Q: What does HSE06 hybrid DFT give for Mo2As3 (space group #12) ((001) in-plane biaxial strain of +0.8%)?
A: The density of states within about 0.2 eV of the Fermi energy is 0.279 states/eV per atom.

Task: estimate the r2SCAN meta-GGA result for V15Fe (space group Cmmm) (at 8 GPa).
Answer: lattice parameter a 5.854 Å, cell parameter along the b axis 8.263 Å, unit cell dimension c 8.298 Å, mass density 6.785 g cm⁻³, average nearest-neighbour interatomic distance 2.513 Å and minimum first-shell coordination distance d_min of V 2.480 Å

Task: estimate the DFT (PBEsol) result for CsHgNO3Cl2 (space group P63/mmc) (-0.5% biaxial strain in the (10-10) plane).
Answer: E_strain 0.164 meV per atom and avg. in-plane stress (+ = tension) -0.097 GPa

Q: What does DFT (PBEsol) give for Y3CuAg2Sn3 (space group #189)?
A: The formation energy per atom is -0.57 eV per atom.

Q: What does HSEsol give for NaScSe2 (space group #156)?
A: The electron effective mass is 0.93 m_e.

Q: What does HSEsol give for C7H8N4Te (space group #4)?
A: The calculated E_gap is 2.40 eV.

Task: estimate the DFT (PBEsol) result for SrPbO3 (space group I4/mcm) (on the lattice of SrRuO3).
Answer: calculated direct band gap 0.824 eV
In the lab, unstrained SrPbO3 (Pnma) shows a band gap of 1.76 eV (optical).

Task: estimate the PET-OMAD-S+D3(BJ) (machine-learned potential) result for Mg2LaZnSb3 (space group #194).
Answer: formation energy per atom -0.46 eV per atom